Q: What does GGA-PBEsol give for a (001)-oriented cubic SnTe surface (6.3 Å slab)?
A: The valence band maximum below the vacuum level is 3.9 eV.

Q: What does GGA-PBEsol give for a neutral Bi-on-Fe antisite in rhombohedral BiFeO3 (R3c) (30-atom cell, from the pure elements) (remark: doubtful)?
A: The formation enthalpy is 2.7 eV.

Q: What does GGA-PBE give for the (100) surface of Ni3Fe (I4/mmm) (5.3 Å film)?
A: The mean NN distance is 2.463 Å, the extent of the slab's atomic coordinates along the surface normal is 3.514 Å and the minimum distance between any two atoms is 2.458 Å.

Task: estimate the HSE06@PBE result for the (11-20) surface of Zn3STe2 (P3m1) (4.1 Å film).
Answer: valence band maximum below the vacuum level 6.2 eV

Q: What does LDA give for neutral antisite germanium on the tellurium sublattice (next to 3 Bi and 3 Ge) in a sheet of ScGeBiTe4 (supercell size: 28 atoms) (remark: doubtful)?
A: The work function is 6.0 eV.

Q: What does GGA-PBE give for a neutral S vacancy in a sheet of Hf3S2Se2Te2 (27-atom cell)?
A: The work function is 4.6 eV.

Q: What does GGA-PBEsol give for V2NbTe6 (C2/m)?
A: The DOS near EF (about ±0.4 eV) is 0.537 states/eV per atom.

Q: What does PBE+D3(BJ) give for monoclinic MoReS2Se2 (Cm, No. 8)?
A: The DOS near EF (about ±0.2 eV) is 0.417 states/eV per atom.

Task: estimate the GGA-PBEsol result for the (001) surface of PtS2 (Pa-3) (8.7 Å film) (remark: doubtful: the cells may differ in a second way, such as a distortion that only some of them made, so their differences needn't come from the stated change).
Answer: CBM depth below vacuum 5.0 eV

Task: estimate the GGA-PBEsol result for the (110) surface of Mn2CoNi (P4/mmm) (4.0 Å film) (remark: doubtful).
Answer: total magnetic moment per atom 2.2 Bohr magnetons per atom

Q: What does GGA-PBE give for rhombohedral Al2NP (R3m, No. 160)?
A: The formation enthalpy is -0.6 eV atom⁻¹.

Task: estimate the rev-vdW-DF2 result for orthorhombic WMo (Cmmm, No. 65).
Answer: DOS near EF (about ±0.2 eV) 0.549 states/eV per atom and average Fermi velocity 7.656 10⁵ m/s

Q: What does GGA-PBEsol give for a neutral phosphorus-site vacancy (site 2 of 2) in barringerite (Fe2P) (supercell size: 27 atoms)?
A: The average nearest-neighbor outward relaxation at the defect site is -0.145 Å and the largest host-atom relaxation distance is 0.322 Å.

Q: What does GGA-PBE give for a neutral oxygen-site vacancy (site 1 of 8) in triclinic Hf3ZrO8 (P1, No. 1) (24-atom supercell, referenced to the pure elements)?
A: The formation enthalpy is 6.1 eV.

Task: estimate the LDA result for ScGa3Al2N6 (Cm) (remark: doubtful: it includes the strain energy of another functional's geometry).
Answer: formation enthalpy -1.3 eV atom⁻¹

Q: What does HSE06@PBE give for a neutral selenium-site vacancy in triclinic Pb4S2SeTe (P-1, No. 2) (supercell size: 32 atoms)?
A: The computed width of the largest electronic gap close to EF is 0.453 eV and the computed electronic gap between occupied and empty levels is 0.453 eV.

Q: What does PBE0@PBE give for 24H-CdI2?
A: The computed bandgap energy is 3.9 eV.
When CdI2 (phase not stated) is measured, the band gap is 3.5 eV.

Task: estimate the LDA result for a (11-20)-oriented trigonal MgZnO2 surface (P3m1, No. 156) (4.9 Å slab).
Answer: computed smallest valence-to-conduction band gap at the same k-point 2.183 eV
Measurements on MgZnO2 (alloy, P63mc) find a band gap of 4.5 eV (film).

Task: estimate the PBE+D3(BJ) result for tetragonal BaSnF4 (P4/nmm, No. 129).
Answer: lattice constant a 4.405 Å, length of lattice vector c 10.88 Å, density 5.223 g/cm^3, mean NN distance 2.347 Å and average spacing between neighboring layers 10.88 Å
When it is measured, a = 4.356 Å (powder, X-ray diffraction) and the density is 5.15 g/cm³ (tetragonal, X-ray density).

Q: What does GGA-PBE give for a (111)-oriented bcc Mo surface (3.6 Å slab)?
A: The computed bandgap energy is 0.0 eV.
In the lab, bulk Mo (Im-3m) shows a band gap of 0 eV (a metal, no gap).

Task: estimate the LDA result for monoclinic SiGe (C2/c, No. 15).
Answer: DOS near EF (about ±0.4 eV) 0.172 states/eV per atom

Task: estimate the HSE06@PBE result for a (110)-oriented B2 CsI surface (13.2 Å slab).
Answer: computed smallest valence-to-conduction band gap at the same k-point 4.235 eV
Measurements on CsI (B2 (CsCl type), Pm-3m) find a band gap of 6.4 eV (at zero pressure).

Q: What does PET-MAD-S 1.6 (machine-learned potential) give for a (11-20)-oriented trigonal AuCuSn2 surface (P-3m1, No. 164) (4.2 Å slab)?
A: The surface energy γ is 0.8 J/m^2.

Task: estimate the PET-OMat-S (machine-learned potential) result for hexagonal CrMoN2 (P6_3/mmc, No. 194).
Answer: Voigt–Reuss–Hill shear modulus 189.6 GPa, Young's modulus (Voigt–Reuss–Hill average) 480.8 GPa, elastic stiffness constant C11 538.0 GPa, elastic stiffness constant C12 225.3 GPa, elastic stiffness constant C13 198.9 GPa and elastic stiffness constant C33 824.4 GPa

Task: estimate the GGA-PBE result for rhombohedral La4HfTi3O14 (R-3m, No. 166).
Answer: mean atomic volume 13 Å³/atom

Q: What does GGA-PBE give for the neutral oxygen interstitial in zinc-blende CdSe (supercell size: 32 atoms)?
A: The largest host-atom relaxation distance is 0.746 Å.

Task: estimate the r²SCAN result for a (100)-oriented monoclinic Hf6CN5 surface (C2/m, No. 12) (13.5 Å slab).
Answer: surface energy γ 1.5 J/m^2

Task: estimate the rev-vdW-DF2 result for the (010) surface of TiMoAl6 (C2/m) (7.6 Å film) (remark: doubtful: it includes the strain energy of another functional's geometry).
Answer: surface energy γ 2.0 J/m^2

Task: estimate the GGA-PBE result for the (110) surface of Li2ScAg2 (C2/m) (6.9 Å film).
Answer: DOS near EF (about ±0.2 eV) 0.708 states/eV per atom

Q: What does PET-OMAD-S (machine-learned potential) give for a neutral As-on-Sb antisite in Ga3AsSb2 (I-4m2) (30-atom cell, from the pure elements)?
A: The formation enthalpy is -0.3 eV.

Q: What does r2SCAN+D4 give for the (11-20) surface of Ga4AlSb5 (R3m) (8.7 Å film)?
A: The valence band maximum below the vacuum level is 4.8 eV.

Task: estimate the GGA-PBEsol result for CaZnSi2O6 clinopyroxene.
Answer: mean Zn–neighbor distance (6 nearest neighbors) 2.096 Å